Computed values

TiMoPt3Co3 (P-4m2) by DFT (LDA) => magnetization M 0.1 μB/atom
ordered Hf0.25Zr0.75O2 (#12) by DFT (PBE) => enthalpy of formation -3.4 eV/atom
PbHgTe2 (#160), +1.2% (0001) biaxial strain by MACE-MPA-0+D3(BJ) (machine-learned potential) => energy difference ΔE with respect to the unstrained lattice 1.557 meV/atom, avg. in-plane stress (+ = tension) 0.557 GPa
TaZrN2 (#187) by DFT (PBE) => mean atomic volume 11 Å³ per atom
MgZn3O4 (Cm), +3% biaxial strain in the (001) plane by DFT (PBE) => a-axis length 12.32 Å, b 3.392 Å, lattice constant c 5.577 Å, D_calc 4.681 g/cm3, average nearest-neighbor distance ⟨d_NN⟩ 2.009 Å, smallest first-neighbour distance of oxygen 1.996 Å
La2TiRuO6 (P4/mmm) by DFT (r2SCAN) => near-Fermi-level density of states (DOS, window half-width ≈ 0.2 eV) 0.259 states/eV per atom
Cd2InAlO5 (P63/mmc) by DFT (PBEsol) => enthalpy of formation -1.7 eV/atom
ordered W0.25Mo0.75S2 (#25), +3% (010) biaxial strain by HSE06@PBE => theoretical minimum direct energy gap 1.720 eV
CoAuSe4 (#14), -1% (001) biaxial strain by PET-MAD-S 1.6 (machine-learned potential) => mean atomic volume 19 Å³ per atom
ordered SnS0.125Te0.875 (#47), -3% biaxial (100) strain at constant perpendicular cell length by DFT (PBEsol) => energy difference ΔE with respect to the unstrained lattice 22.48 meV/atom, avg. in-plane stress (+ = tension) -4.120 GPa
TiN (P63/mmc) by RPBE (remark: doubtful) => mean Fermi speed 3.672 10⁵ m/s
AlCdInO4 (R3m) by SevenNet-0 (machine-learned potential) => Voigt–Reuss–Hill shear modulus 34.87 GPa, VRH Young's modulus 96.91 GPa, c11 191.5 GPa, c12 110.0 GPa, c13 119.8 GPa, c33 246.4 GPa
ordered AlSe0.5S0.5 (#156), P3m1 atomic arrangement with 33% mixed pairs by PBE+D3(BJ) => D_calc 2.981 g/cm3, average nearest-neighbor distance ⟨d_NN⟩ 2.382 Å, a-axis length 3.637 Å, lattice constant c 32.08 Å
ordered Ta0.5Nb0.5S4 (#89), shear strain of +3.6% between the [100] and [001] directions by DFT (r2SCAN) => average nearest-neighbor distance ⟨d_NN⟩ 2.241 Å, smallest first-neighbour distance of niobium 2.545 Å, longest Nb–neighbour distance in the first coordination sphere 2.594 Å
rock-salt PbSe (Fm-3m), +1% biaxial strain in the (001) plane by PET-MAD-S 1.6 (machine-learned potential) => lowest ω_opt(Γ) (< 0 if imaginary) 32.87 cm-1
Na6Te2O8FCl (Fm-3m) by SevenNet-l3i5 (machine-learned potential) => aggregate compressional wave velocity V_P 4.039 km/s, transverse elastic wave velocity in the polycrystal 2.161 km/s, θ_D from elastic constants 275.1 K
Cd2ZnCl6 (#12) by HSE06@PBE => theoretical minimum direct energy gap 5.028 eV
HfOSe (#216) by MACE-MPA-0 (machine-learned potential) => lowest ω_opt(Γ) (< 0 if imaginary) 116.4 cm-1
CdI2, ultrathin sheet by DFT (PBE) => IP 6.4 eV
Mo6PbS8 (R-3), +3% biaxial strain in the (0001) plane, other dimensions held by DFT (PBEsol) => theoretical band gap 0.0 eV
MnFeCr4S8 (#216), under uniaxial strain of -2% in the [110] direction by DFT (PBEsol) (remark: not the ground state) => largest local spin magnetic moment μ_spin 3.912 μB, energy difference ΔE with respect to the unstrained lattice 1.887 meV/atom, uniaxial normal stress (compression negative) -1.630 GPa
B2 MgAu, at a pressure of 12 GPa by DFT (PBE) => near-Fermi-level density of states (DOS, window half-width ≈ 0.2 eV) 0.255 states/eV per atom, mean Fermi speed 13.19 10⁵ m/s
ordered AlP0.5Sb0.5 (#156) by DFT (r2SCAN) => theoretical band gap 0.8 eV
Sc8O8STe3 (#123) by MACE-MPA-0 (machine-learned potential) => enthalpy of formation -2.9 eV/atom
AgCuHgI4 (#16) by GFN1-xTB (tight binding) => hole eff. mass (directional harmonic avg.) 1.568 m_e, Voigt–Reuss–Hill shear modulus 8.64 GPa, VRH Young's modulus 22.23 GPa, Poisson's ratio (Voigt–Reuss–Hill average) 0.287, aggregate compressional wave velocity V_P 2.242 km/s
ordered In0.5Ga0.5AlO3 (#146), under uniaxial strain of -0.8% in the [0001] direction by DFT (PBE) => mean transverse strain ε_trans 0.163 %
Zn3SnSSe2Te (#25) by DFT (PBEsol) => near-Fermi-level density of states (DOS, window half-width ≈ 0.2 eV) 0.207 states/eV per atom
beta-Si3N4 (#176), relaxed from P63/m by DFT (PBE) => enthalpy of formation -1.1 eV/atom [measured: formation enthalpy = -828 kJ/mol (powder, 298.15 K, fluorine combustion calorimetry)]
NbZrO4 (#115), -0.5% (110) biaxial strain by DFT (PBE) => mean atomic volume 11 Å³ per atom
KSn2Br5 (#140), same cell size and shape as KSn2I5 by HSE06@PBE => theoretical band gap 3.3 eV
Nd2MnO4 (#139) by DFT (PBE) (remark: doubtful: differences from other cells or methods may come from unequal k-meshes, smearings or other settings) => largest local spin magnetic moment μ_spin 2.849 μB
La2Si2O7 (#227) by MACE-MPA-0+D3(BJ) (machine-learned potential) (remark: without LO-TO splitting) => ω_max(Γ) 687 cm-1